Calculated properties

Within mBEEF, NaCl-type CrC is found to have a volume of 8.8 Å³/atom. Within r²SCAN, BaSr2NbSn2O9 (P3m1) is found to have a volume of 13.8 Å³/atom. Zn₃BiI₃ (Pm, no. 6) was studied in BEEF-vdW, where its volume equals 38.7 Å³/atom. As measured, KZnAs (P63/mmc) has a volume of 26.43 Å³/atom (diffraction). KZnAs (P6₃/mmc, no. 194) was studied in GAM, where its volume equals 28.7 Å³/atom. Within r²SCAN, InGa3PSb3 (P3m1) is found to have a volume of 28.2 Å³/atom. Within GGA-PBEsol, Sc₂Ti₂O₇ (C2/m, no. 12) is found to have a volume of 13.0 Å³/atom. Within GFN1-xTB (tight binding), In6NP2As3 (P3m1) (-2% biaxial strain in the (0001) plane) is found to have a volume of 24.9 Å³/atom. Experimentally, unstrained SiO2 (P3221) has a volume of 12.55 Å³/atom (diffraction). SiO₂ (I-42d, no. 122) (+2% uniaxial strain parallel to [110]) was studied in BKS (force field) (remark: doubtful), where its volume equals 17.0 Å³/atom. When unstrained ZrGeO4 (I41/a) is measured, the volume is 10.41 Å³/atom (diffraction). ZrGeO₄ (I4₁/amd, no. 141) ((001) plane strained biaxially by -1%) was studied in GGA-PBEsol, where its volume equals 11.6 Å³/atom. Within PET-MAD-S 1.6 (machine-learned potential), LiAg2Cu2 (Cmcm) is found to have a volume of 14.3 Å³/atom. B₄PAsSb₂ (Amm2, no. 38) ((010) plane strained biaxially by -1.5%) was studied in GGA-PBEsol, where its volume equals 14.7 Å³/atom. Within PBEsol+SOC, MgPtCuTl (F-43m, no. 216) is found to have a volume of 16.5 Å³/atom.